| formula | symmetry | case | observed | theory | remark | V/N [A^3/atom] |
|---|---|---|---|---|---|---|
| Mg₂Pd₂Al | Immm | ε_[001] = +1%, uniaxial | - | EAM (force field) | doubtful: it relaxed to a cell whose proportions differ from the given one's by over 8% | 19 |
| TiNBr | R3̄m | ε_[112̄0] = -3%, uniaxial | unstrained TiNBr (Pmmn): volume 18.26 Å³/atom (diffraction) | rVV10 | - | 16 |
| AlNbO₄ | P2/c | - | - | PET-OMAD-S (machine-learned potential) | - | 10 |
| Sr4ZnIn | P4/mmm | +2.4% uniaxial strain along [001] | - | r²SCAN | - | 39 |
| ScTiNi₄Al₂ | P4/mmm | - | - | HSE | - | 13 |
| CoCrN₂ | P6₃mc | - | - | GGA-PBEsol | - | 8 |
| Hf₃SnO₈ | P2 | - | - | PBEsol+D3(BJ)-ATM | - | 12 |
| K2Mg3GeP4 | C222 | - | - | r²SCAN | - | 25 |
| ordered Cs₀.₅Rb₁.₅Te₀.₅Se₀.₅ | I2₁2₁2₁ | - | - | r2SCAN+D3(BJ)-ATM | - | 48 |
| CdPbAsSb | Cc | - | - | rVV10 | - | 35 |
| RuPtZnAl | F4̄3m | - | - | HISS | - | 13 |
| InGaAlN₃ | P3m1 | -2% (112̄0) biaxial strain | - | GGA-PBEsol | - | 12 |
| ordered CdS₀.₂₅Se₀.₅Te₀.₂₅ | R3m | -1% (101̄0) biaxial strain | - | BEEF-vdW | - | 31 |
| omega-phase Ti | - | ε_[0001] = -0.75%, uniaxial | unstrained Ti (P63/mmc): volume 17.64 Å³/atom (diffraction) | LDA | - | 16 |
| Ag₅In | P6̄m2 | - | - | PET-MAD-S 1.6 (machine-learned potential) | - | 18 |
| Cd4SSe3 | P-4m2 | - | - | PET-MAD-S 1.6 (machine-learned potential) | - | 28 |
| Gd₂Si₂O₇ | C2/m | - | Gd2Si2O7 (P-1): volume 12.29 Å³/atom (diffraction) | MACE-MPA-0 (machine-learned potential) | - | 14 |
| MgNiO₂ | Pmmm | ε_[001] = -1.5%, uniaxial | - | AM05 | - | 9 |
| K₂NaIrH₆ | Fm3̄m | +0.8% (110) biaxial strain | - | LDA | - | 12 |
| CrMn₂Ru | Fm3̄m | - | - | r²SCAN | - | 14 |
| Cd2Br3Cl3 | C2 | - | - | GGA-PBEsol | - | 35 |
| KAuO2 | Cmcm | - | KAuO2 (Pmmm): volume 15.75 Å³/atom (diffraction) | r²SCAN | - | 19 |
| Sc₄Au₃In | R3̄m | pressure: 3 GPa | - | MACE-MPA-0 (machine-learned potential) | - | 20 |
| MgV2O6 | C2/m | - | volume 11.28 Å³/atom (diffraction) | GGA-PBEsol | doubtful: this method may have relaxed the cell to another structure than the given one | 13 |